Simulation summary

[PET-OMat-S (machine-learned potential)] FeB-type TiSi(010) surface [Pnma, no. 62], 3.6 Å film: surface energy γ = 1.90 J/m²
[DFT (PBEsol)] h-MgO(10-10) surface [P6₃/mmc, no. 194], 9.1 Å film: ionization energy = 5.30 eV; vs lab value: MgO (Fm-3m): ionisation energy = 6.7 eV (MIES)
[PET-OMat-S (machine-learned potential)] ordered LaNi₂Si₁.₅Ge₀.₅ [Amm2, no. 38]: compression modulus = 113 GPa
[DFT (PBEsol)] ordered AlP₀.₂₅As₀.₅Sb₀.₂₅ [Pmm2, no. 25], neutral point defect P_Al (next to 2 As, 1 P and 1 Sb), 32-atom cell, from the pure elements: energy of formation = 2.41 eV
[HSE06@PBE] NaInO₂ [R-3m, no. 166]: computed bandgap = 3.27 eV; vs lab value: band gap = 3.9 eV (powder)
[DFT (r2SCAN)] Sc3AlIn2N6 [Cm]: volume = 11.4 Å^3/atom
[DFT-LDA] RuGe2, (111) film, about 14 Å thick, with Ir for the outermost Ge: electronic DOS in a window of about ±0.2 eV centered on the Fermi energy = 0.892 states/eV per atom
[PET-MAD-S 1.6 (machine-learned potential)] ordered Ta₀.₅Nb₀.₅As₀.₅P₀.₅ [Imm2, no. 44] (remark: without LO-TO splitting): top zone-centre optical mode = 356 cm^-1
[DFT (r2SCAN)] chalcopyrite AgGaS₂ [I-42d, no. 122]: E_form = -0.64 eV per atom; vs lab value: formation enthalpy = -302.8 kJ/mol (298 K, EMF)
[DFT-LDA] GeBiSbTe4 [R3m] (remark: doubtful: it includes the strain energy of another functional's geometry): E_form = -0.15 eV per atom
[DFT (PBE)] MnZnTe₂(10-10) surface [P-3m1, no. 164], 3.6 Å film: electronic DOS in a window of about ±0.2 eV centered on the Fermi energy = 0.370 states/eV per atom, electron spin polarization in an energy window around E_F = 31.44 %, largest atomic spin magnetic moment = 4.144 μ_B
[DFT (PBE)] PdS₂ [Pbca, no. 61] (remark: doubtful: it includes the strain energy of another functional's geometry): E_form = -0.26 eV per atom; vs lab value: formation enthalpy = -0.27 eV/atom (298 K)
[DFT (r2SCAN)] InGaNAs [P3m1, no. 156], neutral point defect V_As, 36-atom cell: average outward breathing displacement of the defect's nearest neighbours = -0.137 Å, largest displacement magnitude among host-lattice atoms = 0.322 Å
[DFT (r2SCAN)] CaCdSi2O6 [C2/c], neutral Cd-on-Ca antisite, 40-atom cell: computed width of the largest electronic gap close to E_F = 3.855 eV, computed HOMO-LUMO gap = 3.855 eV
[PBE+D3(BJ)] hexagonal Na₃P(0001) surface [P6₃/mmc, no. 194], 8.8 Å film: E_vac − E_CBM = 2.19 eV
[DFT (PBEsol)] ordered Sn₀.₂₅Si₀.₇₅ [Fmm2, no. 42]: compression modulus = 69 GPa
[DFT (PBEsol)] NaCl-type CdS, neutral point defect Liᵢ, 32-atom cell: largest displacement magnitude among host-lattice atoms = 0.265 Å
[HSE06+D3(BJ)] wurtzite BP [P63mc], (10-10) surface, 11.0 Å film: computed minimum direct band gap = 2.309 eV; vs lab value: BP (F-43m): smallest direct gap = 4.25 eV (film, photo- and electroreflectance)
[DFT (r2SCAN)] Ti₂Te₂P, atomically thin sheet: unit-cell parameter a = 3.649 Å, vertical distance between the top and bottom atoms = 6.276 Å
[PBE+D4] In₂CTe(11-20) surface [R3m, no. 160], 6.0 Å film (remark: doubtful: it includes the strain energy of another functional's geometry): surface energy γ = 0.75 J/m²
[DFT (PBE)] Pb2CGe [R3m], (11-20) surface, 6.1 Å film (remark: doubtful: it includes the strain energy of another functional's geometry): surface energy γ = -0.25 J/m²
[PBE0@PBE] CdZnCl2Br2 [Cm], sheet, 1 layer: ionization energy = 8.44 eV
[DFT (r2SCAN)] zinc blende Si₀.₅Sn₀.₅, neutral point defect Liᵢ, 32-atom cell, Si-rich (remark: doubtful: it includes the strain energy of another functional's geometry): energy of formation = 0.24 eV
[DFT-LDA] ScGe₂SbTe₅ [P3m1, no. 156]: E_form = -0.41 eV per atom
[revPBE+D3(BJ)] wurtzite GeC(10-10) surface [P6₃mc, no. 186], 14.1 Å film, hydrogen-capped: E_vac − E_CBM = 1.53 eV
[DFT (PBEsol)] Na₂Sr₂CS [P-6, no. 174]: unit-cell parameter a = 7.211 Å, c lattice constant = 8.594 Å
[PET-OMat-S (machine-learned potential)] KFe2S3 [Cmcm]: volume = 22.3 Å^3/atom; vs lab value: volume = 22.56 Å³/atom (diffraction)
[r²SCAN+D3(BJ)] TaMo2ReS8 [Pmm2], Br substituting for S (next to 1 Mo and 2 Ta), 1 in 16: unit-cell parameter a = 3.234 Å, b = 12.20 Å, c lattice constant = 5.549 Å, mean distance between the dopant and its 3 nearest neighbours = 2.614 Å, ΔV/V (per-atom volumes) = 1.627 %
[SevenNet-0 (machine-learned potential)] CrFeTe2 [P-3m1]: lowest zone-center optical phonon frequency (negative if imaginary) = 56.14 cm^-1
[SevenNet-l3i5 (machine-learned potential)] ordered In₀.₅Al₀.₅As [P1, no. 1], neutral point defect V_As (site 1 of 6), 24-atom cell, from the pure elements: energy of formation = 3.14 eV
[PBE+D3(BJ)] Li₂Mg [Cmcm, no. 63], point defect Cd_Mg, 1 in 12: electronic DOS in a window of about ±0.4 eV centered on the Fermi energy = 0.477 states/eV per atom
[DFT (PBEsol)] NaH(001) surface [Fm-3m, no. 225], 16.8 Å film: surface energy γ = 0.24 J/m²